Calculated properties

Cu2CdTiTe4 (space group I-42m); GGA-PBE; a-axis length: 6.211 angstrom; cell parameter along the c axis: 12.30 angstrom; density: 5.583 g cm⁻³; mean NN distance: 2.649 angstrom; minimum first-shell distance around Cd: 2.867 angstrom; maximum distance from Cd to its first-shell neighbors: 2.867 angstrom
Sc2TaNbSe6 (space group R3); GGA-PBE; a-axis length: 6.320 angstrom; cell parameter along the c axis: 19.59 angstrom; density: 6.158 g cm⁻³; mean NN distance: 2.655 angstrom; minimum first-shell distance around Ta: 2.646 angstrom; maximum distance from Ta to its first-shell neighbors: 2.650 angstrom
Pr2Co2Pt6As (space group Amm2); GGA-PBE; a-axis length: 4.276 angstrom; lattice constant b: 16.55 angstrom; cell parameter along the c axis: 5.581 angstrom
SrAl2PbO6 (space group P4/mmm); r²SCAN; a-axis length: 3.787 angstrom; cell parameter along the c axis: 7.477 angstrom; density: 6.887 g cm⁻³; mean NN distance: 2.033 angstrom
In6P4SbAs (space group Cm); GGA-PBEsol; a-axis length: 7.368 angstrom; lattice constant b: 12.77 angstrom; cell parameter along the c axis: 7.365 angstrom; density: 5.134 g cm⁻³; mean NN distance: 2.572 angstrom; ∠(a, c) of the conventional cell: 109.5 deg
FeVO3 (space group R3c), +1.5% biaxial strain in the (0001) plane; r²SCAN; a-axis length: 5.124 angstrom; cell parameter along the c axis: 13.38 angstrom; density: 5.068 g cm⁻³; mean NN distance: 1.960 angstrom; minimum first-shell distance around Fe: 2.003 angstrom; maximum distance from Fe to its first-shell neighbors: 2.175 angstrom
LaNiAsO (space group P4/nmm), at 4 GPa; GGA-PBEsol; a-axis length: 4.042 angstrom; cell parameter along the c axis: 7.939 angstrom; density: 7.389 g cm⁻³; mean NN distance: 2.328 angstrom; average distance from the Ni site to its 4 nearest neighbors: 2.312 angstrom [measured: LaNiAsO (P4/nmm) at ambient pressure: a = 4.123, c = 8.188 Å (powder, X-ray diffraction)]
MgCd3ZnTe5 (space group Cm), +1% biaxial strain in the (001) plane; r²SCAN; a-axis length: 15.26 angstrom; lattice constant b: 4.599 angstrom; cell parameter along the c axis: 11.15 angstrom; density: 5.232 g cm⁻³; mean NN distance: 2.758 angstrom; minimum first-shell distance around Mg: 2.791 angstrom
Co2HfSi2 (space group I4/mmm), -4.5% biaxial strain in the (001) plane; GGA-PBE; a-axis length: 3.568 angstrom; cell parameter along the c axis: 9.981 angstrom; density: 9.215 g cm⁻³; mean NN distance: 2.331 angstrom; minimum first-shell distance around Hf: 2.784 angstrom; maximum distance from Hf to its first-shell neighbors: 3.067 angstrom
ordered Ta0.5Nb0.5C (space group P-6), at 5 GPa; GGA-PBE; a-axis length: 5.261 angstrom; cell parameter along the c axis: 6.014 angstrom; density: 10.29 g cm⁻³; mean NN distance: 2.158 angstrom; minimum first-shell distance around C: 2.140 angstrom; maximum distance from C to its first-shell neighbors: 2.204 angstrom
Mn5Co4Ni (space group P4/mmm); GGA-PBEsol; a-axis length: 2.826 angstrom; cell parameter along the c axis: 14.09 angstrom; density: 8.396 g cm⁻³; mean NN distance: 2.442 angstrom
four-layer hexagonal BaRuO3, +2% biaxial strain in the (0001) plane; GGA-PBEsol; a-axis length: 5.789 angstrom; cell parameter along the c axis: 9.326 angstrom; density: 7.029 g cm⁻³; mean NN distance: 2.168 angstrom; minimum first-shell distance around O: 1.989 angstrom; maximum distance from O to its first-shell neighbors: 1.992 angstrom [measured: unstrained BaRuO3 (4H, P63/mmc): a = 5.729, c = 9.5 Å]
Pb4S3Se (space group R-3m), -2.4% uniaxial strain along [0001]; GGA-PBE; a-axis length: 4.320 angstrom; cell parameter along the c axis: 40.98 angstrom; density: 7.552 g cm⁻³; mean NN distance: 3.013 angstrom; minimum first-shell distance around S: 3.002 angstrom; maximum distance from S to its first-shell neighbors: 3.005 angstrom
Cu2FeSnS4 (space group Fmm2); LDA; a-axis length: 7.512 angstrom; lattice constant b: 7.537 angstrom; cell parameter along the c axis: 10.40 angstrom; density: 4.851 g cm⁻³; mean NN distance: 2.244 angstrom; minimum first-shell distance around Cu: 2.241 angstrom [measured: Cu2FeSnS4 (stannite, I-42m): density = 4.4 g/cm³]
rock-salt ZrN (space group Fm-3m); GGA-PBE; a-axis length: 4.594 angstrom; density: 7.209 g cm⁻³; mean NN distance: 2.297 angstrom [measured: a = 4.578 Å (fcc), density = 7.3 g/cm³ (rocksalt, X-ray density)]
InN, -1.2% biaxial strain in the (0001) plane; GGA-PBE; a-axis length: 3.540 angstrom; cell parameter along the c axis: 5.841 angstrom; density: 6.751 g cm⁻³; mean NN distance: 2.171 angstrom; minimum first-shell distance around In: 2.171 angstrom; maximum distance from In to its first-shell neighbors: 2.187 angstrom [measured: unstrained InN (wurtzite, P63mc): a = 3.548 Å (298 K), density = 6810 kg/m³ (300 K)]